Experimentally, GaN (P63mc) has a C33 of 398 GPa (single crystal, 300 K), a C44 of 105 GPa (single crystal, 300 K), a Poisson's ratio of 0.183 (298 K), a microindentation hardness of 10.2 GPa (wurtzite), a longitudinal speed of sound of 8 km/s (wurtzite) and a transverse speed of sound of 4.444 km/s (single crystal, average of measured single-crystal elastic constants).
Q: What does DFT-LDA give for wurtzite GaN?
A: The C33 is 402.8 GPa, the C44 is 94.65 GPa, the isotropic Poisson ratio (VRH) is 0.264, the theoretical Vickers hardness (Hv, empirical model) is 16.83 GPa, the longitudinal sound speed in the polycrystalline material is 7.488 km s⁻¹ and the shear sound speed (polycrystalline) is 4.242 km s⁻¹.

Task: estimate the rev-vdW-DF2 result for α-OSn.
Answer: C33 33.13 GPa, C44 27.45 GPa and isotropic Poisson ratio (VRH) 0.244

Measurements on O2Sn (P42/mnm) find a C33 of 449.6 GPa (cassiterite (rutile structure), 298 K), a C44 of 103 GPa (single crystal, ultrasonic pulse superposition), a Poisson's ratio of 0.29 (298 K), a longitudinal speed of sound of 7.14 km/s (rutile, polycrystal), a transverse speed of sound of 3.4 km/s (cassiterite, mean value for mineral) and a Debye temperature of 554.8 K (rutile, 298 K, from elastic constants, Hill average of measured single-crystal constants).
Q: What does DFT (PBEsol) give for cassiterite (O2Sn)?
A: The C33 is 409.6 GPa, the C44 is 90.94 GPa, the isotropic Poisson ratio (VRH) is 0.300, the longitudinal sound speed in the polycrystalline material is 6.744 km s⁻¹, the shear sound speed (polycrystalline) is 3.605 km s⁻¹ and the ΘD (elastic) is 521.9 K.

Task: estimate the DFT-LDA result for 1T-HfSe2 (P-3m1).
Answer: C33 51.63 GPa, C44 15.04 GPa and isotropic Poisson ratio (VRH) 0.205

Q: What does DFT (PBEsol) give for Pt3N (P6322)?
A: The C33 is 302.0 GPa, the C44 is 39.89 GPa, the isotropic Poisson ratio (VRH) is 0.449, the longitudinal sound speed in the polycrystalline material is 4.021 km s⁻¹, the shear sound speed (polycrystalline) is 1.224 km s⁻¹ and the ΘD (elastic) is 174.7 K.

Task: estimate the DFT (PBE) result for hexagonal B2Hf.
Answer: C33 453.9 GPa, C44 261.2 GPa, intraband plasma frequency ωp (isotropic average) 4.723 eV, in-plane Drude plasma frequency 4.784 eV, intraband plasma frequency ωp (E ∥ c) 4.597 eV and direction-averaged ρλ 21.52 10⁻¹⁶ Ω m²

Task: estimate the DFT-LDA result for Cd3S2Se (No. 164).
Answer: C33 128.2 GPa, C44 48.09 GPa, isotropic Poisson ratio (VRH) 0.309, longitudinal sound speed in the polycrystalline material 4.580 km s⁻¹, shear sound speed (polycrystalline) 2.406 km s⁻¹ and ΘD (elastic) 295.2 K

Q: What does r2SCAN meta-GGA give for MgO3Zn2 (No. 186)?
A: The C33 is 195.8 GPa, the C44 is 43.25 GPa, the isotropic Poisson ratio (VRH) is 0.356, the longitudinal sound speed in the polycrystalline material is 6.500 km s⁻¹, the shear sound speed (polycrystalline) is 3.074 km s⁻¹ and the ΘD (elastic) is 452.2 K.

Task: estimate the r2SCAN meta-GGA result for C2MoSi (No. 156).
Answer: C33 486.5 GPa, C44 65.31 GPa, isotropic Poisson ratio (VRH) 0.325, longitudinal sound speed in the polycrystalline material 8.095 km s⁻¹, shear sound speed (polycrystalline) 4.120 km s⁻¹ and ΘD (elastic) 609.4 K

Task: estimate the DFT (PBE) result for NbRe2 (No. 139).
Answer: C33 456.2 GPa, C44 137.4 GPa, isotropic Poisson ratio (VRH) 0.305, longitudinal sound speed in the polycrystalline material 5.381 km s⁻¹, shear sound speed (polycrystalline) 2.852 km s⁻¹ and ΘD (elastic) 377.3 K

Task: estimate the DFT (PBEsol) result for ScGa2AlO6 (R3).
Answer: C33 315.1 GPa, C44 87.18 GPa, isotropic Poisson ratio (VRH) 0.303, longitudinal sound speed in the polycrystalline material 8.022 km s⁻¹, shear sound speed (polycrystalline) 4.268 km s⁻¹ and ΘD (elastic) 662.9 K

Q: What does DFT-LDA give for SSe3Sn2 (No. 156)?
A: The C33 is 31.73 GPa and the C44 is 11.78 GPa.